Computed values

Within LDA, the (100) face of LaRhNiSnAs in No. 129 (4.3 Å film) is found to have a density of states within about 0.2 eV of the Fermi energy of 0.722 states/eV per atom.
Within PBEsol, a Zn-on-Al substitution (6-fold site) in Cu₂Al₃ in No. 164 (1 in 18) is found to have a substitution energy of -0.1 eV.
Within SevenNet-l3i5 (machine-learned potential), La₂Cu₂O₅ in No. 55 is found to have a volume of 13 Å^3/atom. When La2Cu2O5 (Pbam) is measured, the volume is 12.44 Å³/atom (10 K, diffraction).
Within PBEsol, the (010) face of Cu₂ZnSiO₄ in No. 12 (4.2 Å film) is found to have a specific surface energy of 1.1 J m-2.
The (101̄0) face of YScIr in No. 189 (6.1 Å film) was studied in PBEsol, where its work function φ equals 3.1 eV.
Co₄AgSe₈ in No. 216 was studied in r2SCAN, where its ΔEf equals -0.3 eV atom⁻¹.
Within HSE06, AuNiSb in No. 216 is found to have a density of states within about 0.4 eV of the Fermi energy of 0.416 states/eV per atom.
Within HSE06, the (10-11) surface of Pt2Sn5 in R-3m (3.9 Å film) is found to have a density of states within about 0.2 eV of the Fermi energy of 0.427 states/eV per atom.
Within optB86b-vdW, a neutral Si-site vacancy (next to 4 Si) in a sheet of Si₂Te (24-atom cell) (remark: doubtful) is found to have a work function φ of 4.6 eV.
MgCdCu₃Si in No. 186 was studied in MACE-MPA-0 (machine-learned potential), where its G_VRH equals 48.15 GPa, its modulus of elasticity (Hill average) equals 123.8 GPa, its highest Gamma-point phonon wavenumber of the calculated cell equals 348.0 cm-1, its mixing enthalpy with respect to P63/mmc Mg₂Cu₃Si and P63/mmc Cd₂Cu₃Si equals -17.84 meV per atom, its νH equals 0.285 and its longitudinal sound speed in the polycrystalline material equals 4.895 km/s.
Within r2SCAN+rVV10, a neutral Pb-site vacancy (site 3 of 4) in Pb₄Sn₃S₇ in No. 44 (28-atom cell, from the pure elements) is found to have an E_f of 1.5 eV.
Within LDA, Sr₂CdPAs in No. 36 (remark: doubtful: it includes the strain energy of another functional's geometry) is found to have a ΔEf of -1.0 eV atom⁻¹.
Within HISS, SrScAgSSe2 in Cmcm is found to have a theoretical smallest direct gap of 2.695 eV.
As substituting for Se in a sheet of GeSSe (12.5% As) was studied in HSE06 (remark: doubtful), where its work function φ equals 3.9 eV.
A neutral Si-site vacancy in langasite Ba₃Fe₃Si₂TaO₁₄ (46-atom cell, from the pure elements) was studied in BEEF-vdW (remark: not the ground state; doubtful: it includes the strain energy of another functional's geometry), where its E_f equals 10.3 eV.
The (100) surface of BaAg2BiAs in P4/nmm (9.4 Å film) was studied in TM, where its work function φ equals 3.7 eV.